Calculated properties

Calculations on B2 CdY with r²SCAN+D3(BJ) yield a density of electronic states g(E) within roughly 0.2 eV on either side of the Fermi level of 0.868 states/eV per atom, an average Fermi velocity of 4.134 10⁵ m/s, an unscreened plasma energy averaged over polarisation directions of 4.404 eV and an orientation-averaged ρλ product of 12.60 10⁻¹⁶ Ω m².
Calculations on Al5P2As2Bi (space group R3m) with r²SCAN yield a theoretical density of 3.927 g/cc, an average distance from each atom to its closest neighbor of 2.438 angstrom, a unit cell dimension a of 4.042 angstrom, a unit-cell parameter c of 49.83 angstrom and an average distance from the Bi site to its 4 nearest neighbors of 2.642 angstrom.
Calculations on Al2InB2N5 (space group Imm2) with r²SCAN yield a formation energy from the elements of -0.84 eV/atom.
With vdW-DF3-opt1, we obtain for Hf3MgN4 (space group Pm-3m) a calculated bandgap energy of 0.00 eV.
With HSE, we obtain for MoCo2Nb2Ta (space group Cmmm) (constrained to the TaNb2W2Mo lattice) a density of electronic states g(E) within roughly 0.2 eV on either side of the Fermi level of 0.534 states/eV per atom, a spin polarisation near the Fermi level of -4.81 % and a maximum spin magnetic moment on a single atom of 2.154 Bohr magnetons.
Calculations on Ti5Al2 (space group C2/m) with GGA-PBEsol yield a frequency of the lowest Γ-point optical mode (negative values denote imaginary frequencies) of 158.5 cm-1.
Calculations on In2SSe2 (space group C2/m) with PET-MAD-S 1.6 (machine-learned potential) (remark: without LO-TO splitting) yield a highest-frequency Γ mode without LO–TO splitting of 267 cm-1.
Calculations on Ga3RuMg3Ge2 (space group P-62m) with MACE-MPA-0 (machine-learned potential) yield a formation energy from the elements of -0.22 eV/atom.
Calculations on CdAgZr2 (space group P4/mmm) with r²SCAN yield a theoretical density of 8.145 g/cc, an average distance from each atom to its closest neighbor of 3.034 angstrom, a unit cell dimension a of 3.083 angstrom, a unit-cell parameter c of 8.637 angstrom and an average distance from the Cd site to its 12 nearest neighbors of 3.108 angstrom.
Calculations on ordered MgS0.2Te0.8 (space group I-4m2) with GGA-PBEsol (remark: without LO-TO splitting) yield a highest-frequency Γ mode without LO–TO splitting of 306 cm-1.
Calculations on ErAlO3 (space group R-3c) with rigid-ion Morse (force field) yield a frequency of the lowest Γ-point optical mode (negative values denote imaginary frequencies) of -89.05 cm-1.
With SCAN0, we obtain for ordered W0.5Mo0.5S1.75Se0.25 (space group P3m1) (+1.5% (0001) biaxial strain, out-of-plane dimension fixed) a calculated smallest valence-to-conduction band gap at the same k-point of 2.446 eV.
With HSE, we obtain for Nb4Ta3 (space group I4/mmm) (biaxial ε∥ = -2.4%, (001) plane) a frequency of the lowest Γ-point optical mode (negative values denote imaginary frequencies) of 29.42 cm-1.
With GGA-PBEsol, we obtain for ordered Rb0.8Na0.2H (space group R-3m) a low-frequency dielectric constant of 14.0.
Calculations on ZnMg2O3 (space group P-6m2) (biaxial ε∥ = -1%, (0001) plane) with PET-OMAD-S (machine-learned potential) yield an average volume per atom of 11.0 Å3/atom.
Calculations on cubic InN (biaxial ε∥ = -1.6%, (001) plane) with optB88-vdW yield an average volume per atom of 15.8 Å3/atom. Experiment gives unstrained InN (P63mc) a volume of 15.39 Å³/atom (diffraction).
With HSE, we obtain for ZnCaSrAs2 (space group Cmc21) (+1.6% (100) biaxial strain, out-of-plane dimension fixed) (remark: without LO-TO splitting) a highest-frequency Γ mode without LO–TO splitting of 245 cm-1.
With r²SCAN+D3(BJ), we obtain for ScOBr (space group Pmmn) a unit cell dimension a of 3.546 angstrom, a cell parameter along the b axis of 3.937 angstrom, a unit-cell parameter c of 8.671 angstrom, a theoretical density of 3.865 g/cc, an average distance from each atom to its closest neighbor of 2.265 angstrom and a Sc–neighbour distance averaged over the 4 closest atoms of 2.106 angstrom. When it is measured, a = 3.551, b = 3.954, c = 8.7 Å (on the paper's own axes).
Calculations on Cu2Co2PtNi (space group P4/mmm) (+0.5% biaxial strain in the (001) plane) with GGA-PBEsol (remark: without LO-TO splitting) yield a highest-frequency Γ mode without LO–TO splitting of 280 cm-1.
With MS-B86bl, we obtain for AlNb (space group P21/m) (constrained to the VAl lattice) a density of electronic states g(E) within roughly 0.2 eV on either side of the Fermi level of 0.572 states/eV per atom and an average Fermi velocity of 4.043 10⁵ m/s.
Calculations on C3IN (space group P21/m) (pressurized to 1.5 GPa) with HSE06+D3 yield a first-shell C bond distance (max.) of 1.353 angstrom and a dilatation ΔV/V of -15.18 %.
With r²SCAN, we obtain for Li2ScGaS4 (space group I-4) an electron band mass of 0.82 mₑ.
Calculations on Y6PO12 (space group R-3) with HSE yield an average volume per atom of 12.8 Å3/atom.
With optB88-vdW, we obtain for NiRhAl2 (space group P3m1) (on the lattice of NiCuAl2) a density of electronic states g(E) within roughly 0.2 eV on either side of the Fermi level of 0.599 states/eV per atom and an average Fermi velocity of 4.050 10⁵ m/s.